[DFT-LDA] CaAuAl [P4/nmm]: cell volume per atom = 21.0 Å³ per atom
[DFT (PBEsol)] monoclinic AgIn2Sn [Cm, No. 8] (remark: without LO-TO splitting): highest-frequency Γ mode without LO–TO splitting = 131 1/cm
[r2SCAN meta-GGA] orthorhombic tungsten monophosphide: cell volume per atom = 14.5 Å³ per atom; vs observed: volume 14.39 Å³/atom (diffraction)
[HSE06 hybrid DFT] monoclinic SrS2 (strontium disulfide) [C2/c, No. 15], lattice parameters set to SrSe2 values: computed energy gap = 2.63 eV; vs observed: SrS2 (C2/c): band gap 2.47 eV (nanostructure, diffuse reflectance)
[SevenNet-l3i5 (machine-learned potential)] orthorhombic Y2HfNiCu2Al3 [Amm2, No. 38] (remark: without LO-TO splitting): highest-frequency Γ mode without LO–TO splitting = 318 1/cm
[SOGGA11] Cu2ZrBi2 [P-3m1] (remark: doubtful: it relaxed to a cell whose proportions differ from the given one's by over 8%): formation enthalpy = -0.14 eV/atom
[DFT (PBEsol)] orthorhombic SrLaIr4Ge4 [Cmmm, No. 65]: cell volume per atom = 18.4 Å³ per atom
[mBEEF] tetragonal NaAgZnSnS4 [I-4, No. 82]: formation enthalpy = -0.69 eV/atom
[r²SCAN+D4] rhombohedral ordered AlP0.6As0.4 [R3m, No. 160]: computed energy gap = 1.62 eV
[vdW-DF] stannite-type Cu2HgSnS4, [110] axis strained uniaxially by +1%: cell volume per atom = 24.0 Å³ per atom
[GFN1-xTB (tight binding)] monoclinic WMo2S2Se4 [Cm, No. 8], [010] axis strained uniaxially by -1.2%: lowest optical phonon frequency at Γ (imaginary shown as negative) = 82.28 1/cm
[DFT (PBEsol)] YPd2P2 [P4/mmm]: elastic modulus C33 = 255.7 GPa, elastic modulus C44 = 21.44 GPa, direction-averaged ω_p = 5.553 eV, unscreened plasma energy in the basal plane = 4.659 eV, unscreened plasma frequency along c = 7.007 eV, direction-averaged resistivity scaling figure of merit (ρ_0λ) = 10.98 10⁻¹⁶ Ω m²